Compound; Space group; System; Functional; Remark; Result; experiment
Pt2CuAl; P4/mmm; -; LDA; -; "density of states within about 0.2 eV of the Fermi energy 0.195 states/eV per atom; ⟨v_F⟩ 5.916 10⁵ m/s"; -
InBAsSb; No. 160; -; PBEsol; -; E_form 0.1 eV per atom; -
Zr5TaC4; No. 156; at 4.5 GPa; PET-OMAD-S (machine-learned potential); -; V/N 15 Å^3/atom; -
Fe2SeTe; P4mm; -; r2SCAN+rVV10; -; net spin moment 1.2 μ_B/atom; -
Sn2HfGeSi2N8; Pm; -1.6% biaxial strain in the (001) plane; PET-OMAD-S (machine-learned potential); -; V/N 13 Å^3/atom; -
R8 Si; R-3; -; LDA; -; V/N 17 Å^3/atom; Si (Fd-3m): volume 20.02 Å³/atom (300 K, diffraction)
CoPdNi2; No. 160; -; PBEsol; -; "density of states within about 0.2 eV of the Fermi energy 1.280 states/eV per atom; ⟨v_F⟩ 2.821 10⁵ m/s; degree of spin polarisation around E_F -71.25 %; largest atomic spin magnetic moment 1.780 Bohr magnetons"; -
ordered Ga0.6Al0.4P; No. 160; -; r2SCAN+rVV10; doubtful: it includes the strain energy of another functional's geometry; E_form -0.6 eV per atom; -
YAlN2; No. 141; -; MS2; -; computed min. direct gap 1.350 eV; -
InGa2As3; No. 119; -; PET-OMAD-S (machine-learned potential); -; lowest zone-center optical phonon frequency (negative if imaginary) 52.18 cm^-1; -
trigonal Te; P3121; +2.4% uniaxial strain along [1-100], other dimensions held; PBE; -; lowest zone-center optical phonon frequency (negative if imaginary) 79.63 cm^-1; -
HfZr2TiO8; No. 115; -; r2SCAN; -; electron effective mass 1.40 m₀; -
ordered Sc0.75Ga0.25N; No. 47; -; optB88-vdW; -; computed min. direct gap 0.520 eV; -
YbMn2Sb2; No. 164; -; WC; -; largest atomic spin magnetic moment 3.596 Bohr magnetons; ordered moment 3.6 μB (trigonal CaAl2Si2-type, for Mn, neutron diffraction)
RuO2; P42/mnm; +1% uniaxial strain along [001]; optB88-vdW; -; "density of states within about 0.2 eV of the Fermi energy 0.540 states/eV per atom; E_strained − E_unstrained 1.095 meV/atom; uniaxial stress (+ tensile, − compressive) 3.815 GPa"; -
Al2SbI; No. 187; -; rev-vdW-DF2; -; E_form 0.1 eV per atom; -